Simulation summary

We ran GGA-PBE on LiBSe2 [P3m1] (remark: without LO-TO splitting) and found that its highest zone-center phonon is 757 cm⁻¹.
We ran rev-vdW-DF2 on ReWS4 [P-6m2] (at 4.5 GPa) and found that its lattice constant a is 3.119 Å, its lattice constant c is 11.76 Å, its density is 8.352 g/cm³, its mean distance to the nearest neighbour is 2.401 Å, its shortest distance from W to its first shell of neighbours is 2.403 Å and its longest distance from W to its first shell of neighbours is 2.403 Å.
We ran r²SCAN on Mo6SbS8 [R-3] (+4.5% biaxial strain in the (0001) plane) and found that its strain normal to the (0001) plane is -1.793 %.
When Ga2AlAs3 [P3m1] (P3m1 order with 33% unlike pairs) is calculated with GFN1-xTB (tight binding), the volume is 23 Å³ per atom.
When zinc-blende GaP [F-43m] is calculated with vdW-DF-cx, the bulk modulus is 83 GPa. In the lab, it shows a bulk modulus of 88 GPa (293 K).
We ran MACE-MPA-0 (machine-learned potential) on B2Al4PAs5 [Cm] and found that its bulk modulus is 77 GPa.
We ran r²SCAN on CsScMo2O8 [P-3m1] and found that its elastic constant C33 is 26.41 GPa, its elastic constant C44 is 16.82 GPa, its Poisson's ratio (Hill average) is 0.234, its longitudinal speed of sound in a polycrystal is 4.002 km/s, its transverse speed of sound in a polycrystal is 2.358 km/s and its elastic Debye temperature is 287.3 K.
When PtCuW2 [Pmm2] is calculated with SCAN, the density of states within about 0.2 eV of the Fermi level is 0.467 states/eV per atom and the mean Fermi velocity is 4.348 10⁵ m/s.
When BaCaAsI [Pmm2] is calculated with HSE, the calculated band gap is 1.2 eV.
We ran PBEsol+D3 on ZnPbI4 [P3m1] and found that its formation energy is -0.9 eV per atom.
We ran PET-OMat-S (machine-learned potential) on PbZnPSb [Pmm2] and found that its lowest optical phonon at the zone centre (negative if imaginary) is 45.38 cm⁻¹.
When Al2GaN3 [Cm] (Cm order with 39% unlike pairs) is calculated with PBE+D3 (remark: doubtful: it includes the strain energy of another functional's geometry), the energy relative to the Cm order with 44% unlike pairs is -0.732 meV/atom.
When ordered Hf0.5Ti0.5NbCN [P3m1] is calculated with MS2, the calculated band gap is 0.0 eV.
When Pt [Fm-3m] (-1% biaxial strain in the (001) plane) is calculated with rev-vdW-DF2, the volume is 15 Å³ per atom. In experiments on unstrained Pt (Fm-3m), the volume is 15.09 Å³/atom (diffraction).
We ran LDA on FeMg2SrH8 [P-3m1] and found that its formation energy is -0.6 eV per atom.
When WTaS4 [P-6m2] (-0.5% biaxial strain in the (0001) plane) is calculated with PBE+D3(BJ), the volume is 18 Å³ per atom.